First-principles data

compound & space group & system & experiment & method & result \\
\hline
CaPb5 & P-3m1 & - & - & r2SCAN meta-GGA & density 9.83 g/cm³; energy above competing phases 22 meV/atom; cohesive energy 2.94 eV/atom; states at Fermi level 0.40 per eV per atom \\
boron nitride & P$\bar{6}$m2, no. 187 & - & optical gap 6.04 eV (deep-UV cryogenic micro-photoluminescence of the exciton) & HSEsol & calculated band gap 5.68 eV \\
MgSc3NOF12 & R3m & - & - & the Bethe-Salpeter equation for an X-ray absorption spectrum (on r2SCAN's bands) & cross-section at the first peak of the N K edge by the Bethe-Salpeter equation 17.63 Mb \\
Cs$_{4}$KTlTi$_{2}$O$_{7}$ & P2$_{1}$, no. 4 & - & - & r2SCAN meta-GGA & calculated band gap 3.43 eV \\
Sr$_{2}$SiS$_{4}$ & Fddd, no. 70 & - & - & r2SCAN+rVV10 & bulk modulus 47 GPa \\
Ag$_{4}$SbPS$_{6}$ & Cm, no. 8 & - & - & r2SCAN meta-GGA & net magnetic moment 0.00 μB per atom \\
BaCu$_{2}$O$_{4}$ & Cmmm, no. 65 & - & - & r2SCAN+U & bulk modulus 69 GPa \\
GdGaTeO$_{6}$ & P312, no. 149 & temperature: 300 & - & Boltzmann equation in PET-OMat, on a structure that the potential relaxed and DFT didn't & share of the lattice thermal conductivity that is tunnelling between modes at 300 K by the Boltzmann equation in a learned potential 2.82 %; share of the heat-carrying phonons' scattering that is by four-phonon collisions at 300 K by the Boltzmann equation in a learned potential 4.3 %; free path beyond which half of the heat is carried at 300 K by the Boltzmann equation in a learned potential 39.0 nm; lattice thermal conductivity along a at 300 K by the Boltzmann equation in a learned potential 7.72 W/(m K); lattice thermal conductivity along b at 300 K by the Boltzmann equation in a learned potential 7.72 W/(m K); lattice thermal conductivity along c at 300 K by the Boltzmann equation in a learned potential 6.56 W/(m K) \\